First-principles data

Al₆P₅As in No. 156 | PBE+D3 | enthalpy of formation: -0.7 eV atom⁻¹
ordered Mg₀.₂₅Zn₀.₇₅Te in No. 38, +1.5% biaxial strain in the (001) plane, other dimensions held | HSE06 | calculated energy band gap: 2.0 eV; vs experimental value: unstrained Mg0.25Zn0.75Te (alloy, F-43m): band gap 2.4 eV (UV-vis-NIR transmittance)
MgCoO₂ in No. 31 | PBE (remark: doubtful: the gap is so narrow that the bands may be inverted) | electron effective mass m*: 0.27 mₑ
Al7P4As2Sb in P1, on the lattice of Ga7P4As2Sb | PBE0 | calculated energy band gap: 2.0 eV